Calculated properties

Task: estimate the r2SCAN result for the (111) face of tetragonal AgCu4ZnO8 in #119.
Answer: surface energy per unit area 0.98 J m⁻²

Q: What does r²SCAN+rVV10 give for monoclinic CaHg2Cd2O4(OH)F in #12?
A: The theoretical bandgap energy is 1.44 eV.

Q: What does r2SCAN give for Fe3Ir2Ga in Immm?
A: The shear modulus G is 92 GPa and the elastic modulus (E) is 241 GPa.

Q: What does r2SCAN give for trigonal PrPa2O6 in #164?
A: The formation energy is -3.92 eV per atom.

Q: What does r2SCAN give for rhombohedral LiAlTi2O6 in #146?
A: The net spin moment is 0.00 μB/atom.

Q: What does r2SCAN give for FeAl6 in Cmcm?
A: The net spin moment is 0.00 μB/atom.

Task: estimate the r2SCAN result for a single oxygen impurity atom in Zr3AlC2 MAX phase.
Answer: solution energy of O on the C site -5.56 eV, solution energy of O on the C site at saturation 0.23 eV and ΔV per O-for-C substitution -4.4 Å3

Task: estimate the r2SCAN result for orthorhombic SmNi4Si in #65.
Answer: formation energy -0.56 eV per atom

Q: What does r2SCAN give for hexagonal FeGa in #191?
A: The volume per atom is 14.9 Å3/atom.
As measured, FeGa (R-3m) has a volume of 13.33 Å³/atom (diffraction).

Task: estimate the r2SCAN result for the (0001) surface of Ni2Al4Se in R-3m.
Answer: E_vac − EF 5.08 eV

Q: What does r2SCAN give for Ca2SiO4 in R-3?
A: The shear modulus G is 19 GPa and the elastic modulus (E) is 53 GPa.
As measured, Ca2SiO4 (phase not stated) has a Young's modulus of 140 GPa.

Q: What does the study of a defect (r²SCAN+rVV10, against HSE06's band edges) give for the H interstitial in tetragonal CdBe4Te5 in #119?
A: The E_form (mid-gap Fermi level, growth conditions favoring the defect) is 1.59 eV.